O4SnW in Pnna, orthorhombic
functional: DFT-HSE06
volume: 13.9 Å³/atom
experimental value: volume = 13.65 Å³/atom (diffraction)

GaInS3 in Cmc2_1, orthorhombic
functional: MACE-MPA-0+D3(BJ) (machine-learned potential)
volume: 22.0 Å³/atom

B2 CuPd in Pm-3m, cubic, at 12 GPa
functional: DFT-PBEsol
volume: 12.3 Å³/atom
experimental value: CuPd (Pm-3m) at ambient pressure: volume = 13.34 Å³/atom (diffraction)

BaGeMg in P4/nmm, tetragonal
functional: SevenNet-l3i5 (machine-learned potential)
volume: 30.0 Å³/atom
experimental value: volume = 28.42 Å³/atom (diffraction)

MoNiO3 in R-3, rhombohedral
functional: DFT-r2SCAN
volume: 10.2 Å³/atom

C2Ge5Sn in Cmm2, orthorhombic, at 8 GPa
functional: WC
volume: 16.6 Å³/atom

CoMoTiV in Imm2, orthorhombic
functional: HSEsol
volume: 13.0 Å³/atom

Ga2NSc6 in Fm-3m, cubic, +1% biaxial strain in the (001) plane
functional: DFT-r2SCAN
volume: 19.0 Å³/atom

Ti6SnTe2 in P-62m
functional: PET-OMat-S (machine-learned potential)
volume: 19.0 Å³/atom

O3W in P-42_1m, tetragonal
functional: B3LYP
volume: 14.2 Å³/atom
experimental value: O3W (P21/c): volume = 13.24 Å³/atom (diffraction)

AuGeLa in P-6m2, hexagonal
functional: PET-OMat-S (machine-learned potential)
volume: 24.3 Å³/atom
experimental value: AuGeLa (P63mc): volume = 23.45 Å³/atom (diffraction)

Ge2Se3S in Fmm2
functional: DFT-PBEsol
volume: 21.0 Å³/atom

Ge3Pd3Ti2V in Amm2, orthorhombic
functional: DFT-PBEsol
remark: not the ground state; doubtful
volume: 15.0 Å³/atom

Al2Co3Ge in P4/mmm, tetragonal
functional: DFT-PBEsol
volume: 11.4 Å³/atom

pyrochlore O7Sc2Si2
functional: DFT-PBEsol
volume: 9.1 Å³/atom
experimental value: O7Sc2Si2 (C2/m): volume = 11.47 Å³/atom (diffraction)

CdPt2Si2 in C2/m
functional: rev-vdW-DF2
volume: 17.3 Å³/atom